{"compound": "Cs2Se8Sn3Zn", "space_group": "P2_12_12_1", "method": "PBE+D3", "formation energy [eV/atom]": -0.65}
{"compound": "wurtzite-stannite Cu2CdGeS4", "space_group": "Pmn21", "method": "BLYP", "formation energy [eV/atom]": -0.44}
{"compound": "scheelite calcium tungstate", "method": "GGA-PBE", "formation energy [eV/atom]": -2.66, "measured": "formation enthalpy = -1645.2 kJ/mol (single crystal, 298 K)"}
{"compound": "CdSb", "space_group": "Pbca", "method": "GGA-PBEsol", "formation energy [eV/atom]": -0.01, "measured": "formation enthalpy = -14.4 kJ/mol, or -0.0746 eV/atom (298 K)"}
{"compound": "BLi2Pd3", "space_group": "P4_332", "method": "vdW-DF2", "formation energy [eV/atom]": -0.46}
{"compound": "LaRu4Sb12", "space_group": "Im-3", "method": "PBE+D3", "formation energy [eV/atom]": -0.38}
{"compound": "Li3N", "space_group": "P6/mmm", "method": "vdW-DF-cx", "formation energy [eV/atom]": -0.40, "measured": "formation enthalpy = -164 kJ/mol"}
{"compound": "FeSi-type chromium monosilicide", "method": "vdW-DF2", "formation energy [eV/atom]": 0.05, "measured": "formation enthalpy = -53.3 kJ/mol, or -0.276 eV/atom (298 K, Knudsen effusion mass spectrometry)"}
{"compound": "MnO4Pb2", "space_group": "P-42_1c", "method": "PBE+D3", "formation energy [eV/atom]": -1.43}
{"compound": "Au2Ho", "space_group": "I4/mmm", "method": "vdW-DF3-opt2", "formation energy [eV/atom]": -0.93}
{"compound": "chernovite-(Y) (yttrium arsenate)", "method": "GGA-PBE", "formation energy [eV/atom]": -2.38}
{"compound": "wurtzite indium nitride", "method": "HSE06", "formation energy [eV/atom]": 0.07, "measured": "formation enthalpy = -4.6 kcal/mol (wurtzite, 298 K)"}
{"compound": "SmPO4 (samarium phosphate)", "space_group": "P2_1/c", "method": "GGA-PBE", "formation energy [eV/atom]": -2.97, "measured": "formation enthalpy = -1966 kJ/mol (monazite, powder, 298.15 K, high temperature drop solution calorimetry)"}
{"compound": "indium antimonide-I", "method": "r2SCAN0", "formation energy [eV/atom]": -0.35, "measured": "formation enthalpy = -7.44 kcal/mol (298 K)"}
{"compound": "K3Cu3Th2S7", "space_group": "Cmcm", "method": "B3LYP", "formation energy [eV/atom]": -1.58}
{"compound": "B19 PdTi", "method": "LAK", "formation energy [eV/atom]": -0.41}
{"compound": "KClO4", "space_group": "Pnma", "method": "r2SCAN+D4", "formation energy [eV/atom]": -0.78, "measured": "formation enthalpy = -432.75 kJ/mol (298 K)"}
{"compound": "EuB6 (europium hexaboride)", "space_group": "Pm-3m", "method": "r2SCANh", "formation energy [eV/atom]": -0.54}
{"compound": "H4Mg10O18Si3", "space_group": "Pnn2", "method": "vdW-DF-cx", "formation energy [eV/atom]": -2.59, "measured": "H4Mg10O18Si3 (superhydrous B, Pnnm): formation enthalpy = -9328 kJ/mol (298 K, drop-solution calorimetry)"}
{"compound": "AlLa", "space_group": "Cmcm", "method": "GGA-PBE", "formation energy [eV/atom]": -0.41}
{"compound": "α-ThSi2-type lanthanum disilicide", "method": "r²SCAN", "formation energy [eV/atom]": -0.70, "measured": "formation enthalpy = -44.4 kcal/mol, or -0.642 eV/atom (298 K)"}
{"compound": "BiMg2VO6", "space_group": "Pnma", "method": "GGA-PBE", "formation energy [eV/atom]": -2.29}
{"compound": "θ-iron carbide", "method": "GGA-PBEsol", "formation energy [eV/atom]": -0.01, "measured": "formation enthalpy = 5 kcal/mol (298 K)"}
{"compound": "K2CuIn3Se6", "space_group": "C2/c", "method": "r²SCAN", "formation energy [eV/atom]": -0.93}